Simulation summary

According to HSE06 hybrid DFT, VCr7 (Cmmm) has a calculated band gap E_g of 0.00 eV.
According to r2SCAN+rVV10, the (101) facet of HfAgGe2 (hafnium silver germanide) (P4/nmm, #129) (film 7.1 angstroms in thickness) has a calculated band gap E_g of 0.00 eV.
At the HSE06 hybrid DFT level, Zr4CN2O (Cmmm, #65) shows a calculated band gap E_g of 0.00 eV.
At the HSE06 hybrid DFT level, a slab model of the (110) surface of W5As4 (tungsten arsenide) (thickness ~14 Å, Bi replacing the outermost As atoms) shows a calculated band gap E_g of 0.00 eV.
According to HSE12, the (100) facet of intermetallic Au4Ag5In (C2/m, #12) (film 21.7 angstroms in thickness) has a calculated band gap E_g of 0.00 eV.
At the HSE12s level, the (111) facet of Ra2Si (radium silicide) (Fm-3m, #225) (film 9.3 angstroms in thickness) shows a calculated band gap E_g of 0.00 eV.
According to HISS, a nanosheet of Ti2PS2 (R-3m, #166) (1L) has a calculated band gap E_g of 0.00 eV.
According to HSE06+D3, Ca2SCl2 (P-3m1, #164) has a calculated band gap E_g of 4.86 eV.
According to r2SCAN meta-GGA, FrRuF6 (R-3m) has a calculated band gap E_g of 2.14 eV.
At the HSE06 hybrid DFT level, the (100) facet of Mn2LaSiN (Cmcm, #63) (film 3.8 angstroms in thickness) (remark: not the ground state) shows a calculated band gap E_g of 0.00 eV.
According to SCAN0, MgCd2CuO4 (magnesium cadmium copper oxide) (Cmmm, #65) has a calculated band gap E_g of 2.72 eV.
According to DFT (PBEsol), the (10-11) facet of intermetallic FePt4 (R-3m, #166) (film 4.7 angstroms in thickness) has a calculated band gap E_g of 0.00 eV.
According to SOGGA, the (10-10) facet of intermetallic CaPt2 (P6_3/mmc, #194) (film 4.6 angstroms in thickness) has a calculated band gap E_g of 0.00 eV.
According to HSE06 hybrid DFT, calcium molybdenum oxide (I4_1/amd, #141) has a calculated band gap E_g of 5.43 eV. Experiment gives CaMoO4 (I41/a) a band gap of 3.87 eV (powder, optical band gap).
At the HSE06 hybrid DFT level, a slab model of the (001) surface of intermetallic La3Pt2Cu4 (~8 Å slab cut parallel to the {10-11} planes of the hexagonal parent structure) shows a calculated band gap E_g of 0.00 eV.
At the HSE06 hybrid DFT level, the (110) facet of intermetallic VRu2Zn (Fm-3m, #225) (film 6.3 angstroms in thickness) shows a calculated band gap E_g of 0.00 eV.